Q: What does PBEsol give for Tb2O2S (terbium oxysulfide) (space group I4/mmm)?
A: The formation energy from the elements is -3.07 eV per atom.
Experiment gives Tb2O2S (P-3m1) a formation enthalpy of -1763 kJ/mol (powder, average of compiled experimental values).